First-principles data

1. Fe5Sn intermetallic (No. 65): r2SCAN net magnetic moment 2.23 μB per atom
2. SrLaNi2N2 (P-4m2): LDA net magnetic moment 0.00 μB per atom
3. vanadium sulfide VS2 (No. 166): rev-vdW-DF2 net magnetic moment 0.14 μB per atom
4. strontium molybdenum fluoride SrMoF6 (No. 149): PBEsol+SOC net magnetic moment 0.25 μB per atom
5. titanium manganese telluride TiMnTe4 (No. 164), +1.5% shear strain between [11-20] and [0001]: HSE03 net magnetic moment 0.55 μB per atom
6. nickel platinum chloride NiPtCl6 (No. 148): PBEsol net magnetic moment 0.25 μB per atom
7. cobalt gallium germanide Co2GaGe (No. 225): WC net magnetic moment 0.31 μB per atom
8. ScTiCu2 (Pmma): PBEsol net magnetic moment 0.08 μB per atom
9. GdPb3 intermetallic (No. 166): HSE06 net magnetic moment 1.81 μB per atom
10. Na2FeBr4 (Cmmm): r2SCAN net magnetic moment 0.57 μB per atom
11. Fe2Pt3 (I4/mmm), on the lattice of Fe2Ni3: PBEsol net magnetic moment 0.58 μB per atom
12. L21 Co2MnSb, at 1.5 GPa: SCAN+rVV10 net magnetic moment 1.50 μB per atom
13. manganese zinc sulfide MnZnS2 (No. 115): B1WC net magnetic moment 0.00 μB per atom
14. magnesium iron oxide MgFeO2 (No. 141): r2SCAN+SOC net magnetic moment 1.00 μB per atom
15. MnFeAl2 intermetallic (No. 123), +2% biaxial strain in the (100) plane, other dimensions held: r2SCAN net magnetic moment 1.24 μB per atom [measured: unstrained MnFeAl2 (alloy, Pm-3m): saturation moment per atom = 0.4725 μB (5 K, vibrating sample magnetometry)]
16. Zr3FeRh2 intermetallic (No. 123): LDA net magnetic moment 0.12 μB per atom
17. magnesium cadmium manganese telluride MgCdMn4Te6 (No. 156): PBEsol+SOC (remark: not the ground state) net magnetic moment 1.66 μB per atom
18. nickel zirconium oxide NiZrO3 (No. 148), +1.5% biaxial strain in the (10-10) plane, other dimensions held: HSE06 net magnetic moment 0.40 μB per atom
19. copper chromium selenide CuCrSe2 (No. 160), at 10 GPa: HSE06 net magnetic moment 0.75 μB per atom
20. PdNi2Ga intermetallic (No. 123): HSE06 (remark: doubtful: it relaxed to a cell whose proportions differ from the given one's by over 8%) net magnetic moment 0.34 μB per atom
21. Mg2Er intermetallic (No. 141): r2SCAN net magnetic moment 0.95 μB per atom
22. Mn2CoSn (F-43m), +2% biaxial strain in the (111) plane, other dimensions held: PBEsol (remark: doubtful: a reported test of magnetic order or of stability may not show what is said of it) net magnetic moment 0.74 μB per atom [measured: unstrained Mn2CoSn (F-43m): saturation moment per atom = 0.745 μB (polycrystal, 5 K, SQUID)]
23. ilmenite FeO3Ti (No. 148): PBEsol net magnetic moment 0.80 μB per atom
24. FePd intermetallic (No. 141), +1% biaxial strain in the (001) plane: r2SCAN net magnetic moment 1.76 μB per atom [measured: unstrained Fe0.5Pd0.5 (alloy, Fm-3m): saturation moment per atom = 1.604 μB]